Calculated properties

When Ru2FeSn (Fm-3m) is calculated with PBEsol, the Debye temperature (elastic) is 408.8 K.
We ran HSE06@PBE on barium indate (Ima2, No. 46) (+2% [100] uniaxial strain) and found that its calculated energy gap is 2.19 eV. Experimentally, Ba2In2O5 (Ima2) has an optical gap of 2.94 eV (at an unstated temperature, by diffuse reflectance spectroscopy, on a polycrystal).
We ran PBE on NbAlBi (Cc, No. 9) (in the unit cell of NbGaBi) and found that its mean NN distance is 2.818 Å and its average distance from the Al site to its 4 nearest neighbors is 2.874 Å.
We ran PBEsol on Sn5Se4Te (C2/m, No. 12) and found that its average volume per atom is 27.1 Å³/atom.
When WZ gallium arsenide (-0.75% [0001] uniaxial strain) is calculated with PBE, the strain energy E_s is 0.523 meV/atom and the σ_uniaxial (tensile > 0) is -0.943 GPa.
We ran rVV10 on Cd3Sn2ZnO6 (P4mm, No. 99) and found that its formation enthalpy is -1.03 eV per atom.
We ran PBE on LiCaInF6 (P-31c, No. 163) and found that its average volume per atom is 13.8 Å³/atom.
We ran revTPSS on Ga2Al3P4As (R3m) (on the lattice of In2Al3P4As) and found that its directional harmonic mean hole mass ⟨1/m_h*⟩⁻¹ is 0.283 m_0.
When PdAg4Cd2Zn (R-3m, No. 166) is calculated with MACE-MPA-0 (machine-learned potential), the formation enthalpy is -0.09 eV per atom.
When FePd2Pt (Pmmm, No. 47) is calculated with PBE, the density of states N(E) averaged over approximately E_F ± 0.2 eV is 0.920 states/eV per atom, the average band velocity magnitude at E_F is 3.316 10⁵ m/s, the degree of spin polarisation around E_F is -31.33 % and the maximum atom-resolved spin moment is 3.073 μ_B.
We ran HSE06@PBE on Ge2As2Te5 (P-3m1, No. 164) (+0.75% [11-20] uniaxial strain) (remark: doubtful: the k-points may have missed a band edge, or a crossing of bands) and found that its calculated minimum direct band gap is 0.562 eV.
When Co5Pd3 (Pm, No. 6) (-0.5% biaxial strain parallel to (100)) is calculated with MEAM (force field), the average volume per atom is 12.5 Å³/atom.
When Fe5Co2Pd3 (P4/mmm, No. 123) is calculated with LDA, the total magnetic moment per atom is 1.86 Bohr magnetons per atom.
When In2TeSe (P-6m2, No. 187) is calculated with rev-vdW-DF2, the average volume per atom is 33.2 Å³/atom.
We ran PBEsol on Ce2SrPbO6 (R3) (-3% biaxial strain in the (11-20) plane) and found that its average volume per atom is 15.6 Å³/atom.
When InGa2N2As (I-4m2) is calculated with WC, the density of states N(E) averaged over approximately E_F ± 0.2 eV is 0.137 states/eV per atom.
We ran r2SCAN+rVV10 on ZnCdCuO3 (P4mm) and found that its total magnetic moment per atom is 0.03 Bohr magnetons per atom.
We ran AM05 on SrGaNO2 (P4/mmm) (on the lattice of SrFeNO2) and found that its density of states N(E) averaged over approximately E_F ± 0.2 eV is 0.853 states/eV per atom.
We ran LDA on Nb2WVO8 (Cmm2, No. 35) (remark: doubtful: it includes the strain energy of another functional's geometry) and found that its formation enthalpy is -2.76 eV per atom.
We ran PBEsol on Cs2RbInF6 (Fm-3m, No. 225) and found that its G_H is 10.87 GPa, its Hill-averaged Young's modulus is 29.40 GPa, its stiffness matrix element C11 is 71.66 GPa, its stiffness matrix element C12 is 14.11 GPa and its stiffness matrix element C44 is 4.87 GPa.
When Mn2SeTe (P-6m2, No. 187) ((0001) biaxial strain, ε_∥ = +1.6%, ε_⊥ = 0) is calculated with r2SCAN, the total magnetic moment per atom is 0.00 Bohr magnetons per atom.
When B4 magnesium selenide is calculated with PBE, the average volume per atom is 27.6 Å³/atom.
We ran SevenNet-l3i5 (machine-learned potential) on NbZn2 (Fd-3m, No. 227) and found that its G_H is 56.35 GPa, its Hill-averaged Young's modulus is 149.9 GPa, its stiffness matrix element C11 is 233.8 GPa, its stiffness matrix element C12 is 103.8 GPa, its stiffness matrix element C44 is 51.23 GPa and its Hill-averaged Poisson ratio is 0.330.
When antiperovskite Sr3SnO (Pm-3m) is calculated with r2SCAN, the B_0 is 49 GPa.